Simulation summary

| crystal | symmetry | system | expt. | theory | result |
|---|---|---|---|---|---|
| perovskite rubidium trifluoromanganate | Pm-3m | - | - | AM05 | calculated band gap 2.92 eV |
| Zn7HgS6Te2 | P3m1 | - | - | Stillinger-Weber (force field) | volume 22.8 Å³/atom |
| cadmium zirconate | R3c | (10-10) in-plane biaxial strain of -0.5% | - | AM05 | calculated smallest direct gap 2.592 eV |
| MgScAlO4 (magnesium scandium aluminum oxide) | R3m | ε_[11-20] = +0.8%, uniaxial | - | PBEsol | lattice constant a 3.241 Å; lattice constant c 24.78 Å; density 3.522 g/cm³; mean distance to the nearest neighbour 1.928 Å; shortest distance from Mg to its first shell of neighbours 1.952 Å; longest distance from Mg to its first shell of neighbours 1.979 Å |
| YAl2N3 (yttrium aluminum nitride) | P-3m1 | - | - | PBE | calculated smallest direct gap 1.466 eV |
| Mg2Bi2O7 (magnesium bismuth oxide) | C2/m | - | - | HSE06@PBE | calculated smallest direct gap 1.925 eV |
| InGa3Se4 | P3m1 | - | - | PBE+rVV10L | volume 26.6 Å³/atom |
| L12 MgAg3 | Pm-3m | - | volume = 17.34 Å³/atom (diffraction) | r²SCAN | volume 17.5 Å³/atom |
| YSn3 | Fm-3m | on the lattice of YCd3 | - | WC | density of states within about 0.2 eV of the Fermi level 0.738 states/eV per atom |
| InGa3Al2N6 (indium gallium aluminum nitride) | Cm | +2% uniaxial deformation along [010], cell otherwise fixed | - | rSCAN | hole mass (harmonic mean over directions) 0.539 m_e |
| Hf2TiN3 (hafnium titanium nitride) | Immm | (001) in-plane biaxial strain of +0.8% | - | PBE | lattice constant a 3.183 Å; lattice constant b 4.489 Å; lattice constant c 9.401 Å; density 11.05 g/cm³; mean distance to the nearest neighbour 2.223 Å; shortest distance from Hf to its first shell of neighbours 2.219 Å |
| Ni2AuAg intermetallic | P2/m | - | - | PBEsol | energy of formation 0.22 eV/atom |
| pyrochlore Lu2Ti2O7 | Fd-3m | - | - | PET-MAD-S 1.6 (machine-learned potential) | volume 11.3 Å³/atom |
| Pd2In intermetallic | P63/mmc | - | - | r²SCAN | volume 16.7 Å³/atom |
| TiHfCN | P3m1 | - | - | PW91 | volume 11.2 Å³/atom |
| FeNiB2 | Pmn21 | +0.75% uniaxial strain along [100] | - | PBE | energy relative to the unstrained cell 0.167 meV/atom; uniaxial stress, positive in tension 1.820 GPa |